DFT results

At the r2SCAN+DMFT at 600 K with no U on the anions, paramagnetic, from the conductivity under 0.5 eV level, the indium titanium nitride InTi3N2 (#194) shows a plasma energy of the conductivity under 0.5 eV by DMFT of 3.75 eV. According to r2SCAN+rVV10, from the optical spectrum, the vanadium gallium carbide V5GaC2 (#194) has a plasma energy of the free electrons of 3.48 eV. According to r²SCAN, the barium neptunium oxide Ba2NpO5 (#15) has a shear modulus of 36 GPa and a Young's modulus of 95 GPa. According to r²SCAN, Lu5Pb3 intermetallic (#193) has a density of 11.42 g/cm³, an energy above competing phases of -71 meV/atom, a cohesive energy of 4.33 eV/atom and a states at Fermi level of 0.50 per eV per atom. At the r2SCAN+rVV10 level, ordered Mg0.2Hg0.8Se (#82) shows a volume of 28 Å³ per atom. At the r2SCAN+rVV10 level, the (100) surface of Ag3TaTe4 (P-43m) shows a surface energy of 0.4 J/m². According to r2SCAN+rVV10, hexagonal lanthanum sesquioxide (#164) has a volume of 16 Å³ per atom. Measurements on La2O3 (Ia-3) find a volume of 18.62 Å³/atom (diffraction). At the r²SCAN level, the lanthanum bismuth oxide La5Bi2O12 (#12) shows an energy of formation of -2.8 eV per atom. At the r²SCAN level, the (111) surface of Ca2Mg2As2O (C2/m) shows an ionization potential of 4.0 eV. According to fully quasi-harmonic phonons in HSE06 (with r2SCAN's k-mesh correction), ordered Mg0.25Zn0.75Se (#215) has a mean linear thermal expansion at 300 K in the full quasi-harmonic approximation by HSE06 of 7.9 10⁻⁶/K. According to r²SCAN, the (110) surface of ZrNiIr (Imma) (no spin) has a surface energy of 2.2 J/m². At the anisotropic Eliashberg theory in r2SCAN level, Ni2InGe (P21/m) shows a superconducting temperature by anisotropic Eliashberg theory in r2SCAN, with any correction for spin-orbit coupling of 0.0 K. According to r2SCAN+rVV10, SbAs3Te6 (#160) has a volume of 29 Å³ per atom. At the strained cells' stresses (r2SCAN+rVV10) level, SiTeS (#14) shows a longitudinal modulus, as AMSET was given it of 24 GPa. According to r²SCAN, the yttrium aluminum nitride YAl2N3 (#36) has a bulk modulus of 176 GPa. At the AMSET without the carriers' screening of phonons (r2SCAN's bands fitted to HSE06's, with spin-orbit coupling) level, ZnGa2GeN4 (#31) (temperature: 600, bands: hse06, carriers: holes, doping: 19) shows a mobility of holes at 600 K by AMSET of 9 cm²/(V s), a mobility of holes at 600 K by AMSET along the second-best axis of 9 cm²/(V s), a share of polar phonons in the pure crystal's scattering of holes at 600 K of 94 %, a rate at which polar phonons scatter holes in the pure crystal at 600 K of 120.2 per ps, a mobility with 10¹⁹ holes per cm³ at 600 K by AMSET of 7 cm²/(V s) and a conductivity with 10¹⁹ holes per cm³ at 600 K by AMSET of 11 S/cm.